KNa2AuS2 (Pnnm) by N12 => calculated band gap 2.37 eV
D022 Al3V (I4/mmm, tetragonal) by MACE-MPA-0 (machine-learned potential) => volume 14.2 Å³ per atom
ordered MgS0.5Te0.5 (R3m, rhombohedral) by HSE06 => calculated smallest direct gap 2.329 eV
Zn2AgZr3 (P4/mmm, tetragonal), +0.8% (001) biaxial strain by PET-MAD-S 1.6 (machine-learned potential) (remark: without LO-TO splitting) => highest zone-center phonon frequency 185 cm⁻¹
InSbTe3 (R3m), +1.5% shear strain between [1-100] and [0001] by r2SCAN+D3(BJ) => energy relative to the unstrained cell 0.119 meV/atom, shear stress 0.082 GPa
ordered Ta0.75Nb0.25AsS (Pm, monoclinic) by HSE06 => calculated band gap 0.00 eV
ordered Zn0.25Hg0.75S0.5Se0.5 (C2, monoclinic) by r2SCAN => formation energy -0.40 eV per atom
TiTaSi2 (Pmn2_1, orthorhombic) by PBEsol (remark: without LO-TO splitting) => highest zone-center phonon frequency 464 cm⁻¹
HInSe2 (R3m, rhombohedral) by DSH => calculated band gap 2.49 eV
HP-Bi2O3 (P31c), -1.6% biaxial strain in the (10-10) plane by r2SCANh+SOC => volume 15.7 Å³ per atom [measured: unstrained Bi2O3 (P-421c): volume = 16.91 Å³/atom (diffraction)]
VN2F4 (P-1) by HSE06+D3(BJ) => formation energy -2.09 eV per atom
Sr2PdSn3 (Cm) by rev-vdW-DF2 => formation energy -0.57 eV per atom
InAlSi2O7 (C2, monoclinic) by r2SCAN => formation energy -2.80 eV per atom
VTi2Si6 (C222, orthorhombic) by OFR2 (remark: doubtful: it includes the strain energy of another functional's geometry) => formation energy -0.48 eV per atom
NaSr2AsO (P4/mmm) by SevenNet-l3i5+D3(BJ) (machine-learned potential) => elastic constant C44 29.60 GPa, Poisson's ratio (Hill average) 0.229, longitudinal speed of sound in a polycrystal 4.649 km/s, transverse speed of sound in a polycrystal 2.756 km/s, elastic Debye temperature 322.3 K
HfTi5In2 (Cmmm) by r2SCAN+D3(BJ)-ATM (remark: doubtful: the average over energy may be far from the value at the Fermi level itself, and can even change the other way) => density of states within about 0.4 eV of the Fermi level 0.980 states/eV per atom
AlCuPt2 (P4/mmm, tetragonal) by r2SCAN => bulk modulus 220 GPa
scheelite-type LuVO4 (I41/a) by r2SCAN => volume 11.3 Å³ per atom [measured: LuVO4 (I41/amd): volume = 12.80 Å³/atom (298 K, diffraction)]
In2Ga4AsN3Sb2 (P1) by r2SCAN => density of states within about 0.4 eV of the Fermi level 0.087 states/eV per atom, energy of mixing from InGa2As2Sb and InGa2N2Sb in the Cm structure 19.08 meV/atom
ordered Mg0.5Zn0.5Se (P-4m2, tetragonal) by GW (G₀W₀@HSE06) => calculated band gap 3.59 eV
ordered Mg0.2Cd0.4Zn0.4O (R3m, rhombohedral), ε_biax = +2% in the (10-10) plane, all other strains zero by r2SCAN (remark: without LO-TO splitting) => highest zone-center phonon frequency 593 cm⁻¹
ordered MgScMo0.5W0.5O4 (C2/m, monoclinic), uniaxial strain ∥ [010]: +1.5% by LC-ωPBE (remark: not the ground state) => calculated smallest direct gap 7.722 eV, largest spin moment on one atom 1.897 μB, energy relative to the unstrained cell 1.827 meV/atom, uniaxial stress, positive in tension 3.245 GPa
Ga2Ir6Y3Gd (R3m, rhombohedral) by SevenNet-l3i5 (machine-learned potential) => transverse speed of sound in a polycrystal 1.862 km/s, elastic Debye temperature 237.8 K
ordered AgGa0.5Al0.5O2 (P-6m2, hexagonal) by PBEsol => elastic constant C33 467.4 GPa, elastic constant C44 18.08 GPa, Poisson's ratio (Hill average) 0.346